First-principles data

r²SCAN+rVV10 predicts that Cs₅At₄Cl (P4/mmm, tetragonal) has a volume of 46.7 Å3/atom.
PBE gives MnAu₄ (Pnma, orthorhombic) a volume of 17.4 Å3/atom.
r2SCAN gives Ti2SnB (P63/mmc) a volume of 16.0 Å3/atom.
r2SCAN gives GdRhH₃ (Pm-3m, cubic) a volume of 9.9 Å3/atom.
r²SCAN+rVV10 gives CsInSnTe₄ (I-4, tetragonal) a volume of 44.0 Å3/atom.
r²SCAN+rVV10 predicts that KAgO₂ (C2/m, monoclinic) has a volume of 15.5 Å3/atom.
In experiments on CoCl2 (R-3m), the volume is 21.09 Å³/atom (diffraction). PBE predicts that CoCl₂ (R-3m, rhombohedral) has a volume of 24.3 Å3/atom.
PBE predicts that VReRuGe (P4/nmm) has a volume of 13.9 Å3/atom.
Experiment gives KPrTe2 (R-3m) a volume of 37.21 Å³/atom (diffraction). r2SCAN predicts that KPrTe₂ (R-3m, rhombohedral) has a volume of 38.3 Å3/atom.
HSEsol gives KAlTe₂ (P2₁2₁2₁, orthorhombic) a volume of 35.0 Å3/atom.
r²SCAN+D4 gives Ac2SeS2 (Pnma) a volume of 28.5 Å3/atom.
r²SCAN+U predicts that Sr₃MgCoO₆ (R-3c, rhombohedral) has a volume of 13.1 Å3/atom.
r2SCAN predicts that MgNb₂Ni₃Sn₃ (I-4m2, tetragonal) has a volume of 18.0 Å3/atom.
r²SCAN+rVV10 gives PdI₂Br (C2/m, monoclinic) a volume of 29.6 Å3/atom.
r2SCAN predicts that Na₅Fe₃Ru₂O₁₀ (C2/m, monoclinic) has a volume of 10.6 Å3/atom.
r2SCAN predicts that CaLa₂Cu₂O₆ (I4mm, tetragonal) has a volume of 13.1 Å3/atom.
r2SCAN gives ScNiAs (R3m, rhombohedral) a volume of 15.7 Å3/atom.
In the lab, K3SbSe4 (R3c) shows a volume of 31.74 Å³/atom (diffraction). PBE gives K₃SbSe₄ (R3c, rhombohedral) a volume of 34.1 Å3/atom.
r2SCAN gives ordered In₀.₅Al₀.₅S (I4/mcm, tetragonal) a volume of 23.3 Å3/atom.
r²SCAN+U predicts that InTaF₆ (R-3, rhombohedral) has a volume of 19.0 Å3/atom.
PBE predicts that PrIrSi (P2₁3, cubic) has a volume of 21.7 Å3/atom.
PBE predicts that Ti₃V₃Sb₂ (R32, rhombohedral) has a volume of 16.4 Å3/atom.
r2SCAN gives BaLa2H7 (I4/mmm) a volume of 14.9 Å3/atom.
r²SCANh predicts that CuBS2 (R-3m) has a volume of 12.4 Å3/atom.